Compound & Space group & System & Method & Remark & Result & lab value \\
\hline
AgAuIn$_{4}$ & Pmma & - & HISS & doubtful: it includes the strain energy of another functional's geometry & relative energy E$_{rel}$ (reference: P-6m2 ordering) -2.384 meV/atom & - \\
GaGe$_{2}$LiRh$_{4}$ & P4/mmm & - & PBEsol & - & ΔH$_{f}$ -0.62 eV per atom & - \\
BaAl2Hf2O8 & P-3 & - & SevenNet-l3i5 (machine-learned potential) & without LO-TO splitting & highest phonon wavenumber at q = 0 (without LO–TO splitting) 942 cm^-1 & - \\
BaSrFe2O6 & P4/mmm & - & OFR2 & - & mean density of states in a window of roughly ±0.2 eV centred on E$_{F}$ 0.216 states/eV per atom; highest spin magnetic moment among all atomic sites 2.997 Bohr magnetons & - \\
In$_{5}$Pd & P4/mmm & - & HSE06 & - & lowest zone-centre optic mode frequency (negative when imaginary) 57.94 cm^-1 & - \\
C$_{6}$H$_{4}$Br$_{2}$O$_{2}$S & Pc & -1% biaxial strain parallel to (001) & r2SCAN+D3(BJ) & - & hole effective mass (harmonic mean over directions) 4.165 m_e; strain energy per atom 0.182 meV/atom; mean in-plane stress (negative in compression) -0.208 GPa & - \\
NbMo2S3Se3 & P3m1 & - & LDA+SOC & - & mean density of states in a window of roughly ±0.2 eV centred on E$_{F}$ 0.312 states/eV per atom & - \\
monoclinic Al$_{2}$O$_{4}$Sr & - & -0.5% biaxial strain parallel to (100) & rigid-ion Morse (force field) & - & atomic volume 13.2 Å³/atom & unstrained Al2O4Sr (P21): volume = 13.71 Å³/atom (diffraction) \\
Mg2Ir4InGe3 & P-4m2 & - & r2SCAN & doubtful & mean density of states in a window of roughly ±0.2 eV centred on E$_{F}$ 0.287 states/eV per atom & - \\
N$_{2}$RuZr & C2/m & - & PBEsol & - & ΔH$_{f}$ -0.94 eV per atom & - \\
LiCd2GaSe3S & Cm & Cm order with 50% unlike pairs & r2SCAN & - & ΔH$_{f}$ -0.90 eV per atom & - \\
C$_{4}$H$_{10}$Br$_{2}$CuN$_{10}$ & P-1 & - & rVV10 & without LO-TO splitting & highest phonon wavenumber at q = 0 (without LO–TO splitting) 3373 cm^-1 & - \\
AlNi$_{3}$Si$_{2}$ & P4/mmm & pressurized to 2.5 GPa & r2SCAN-L & - & calculated electronic band gap 0.00 eV & - \\
IrPd₂NiSi₄ (iridium palladium nickel silicide) & Pm & - & PBEsol & - & mean density of states in a window of roughly ±0.4 eV centred on E$_{F}$ 0.247 states/eV per atom & - \\
CrGaSe$_{3}$ & P2$_{1}$/m & AFM stacking of FM (010) layers & rev-vdW-DF2 & - & magnetization M 0.00 Bohr magnetons per atom & - \\
FeCo2Ru5 & Cmmm & - & SevenNet-0 (machine-learned potential) & not the ground state; doubtful: it relaxed to a cell whose proportions differ from the given one's by over 8% & atomic volume 12.7 Å³/atom & - \\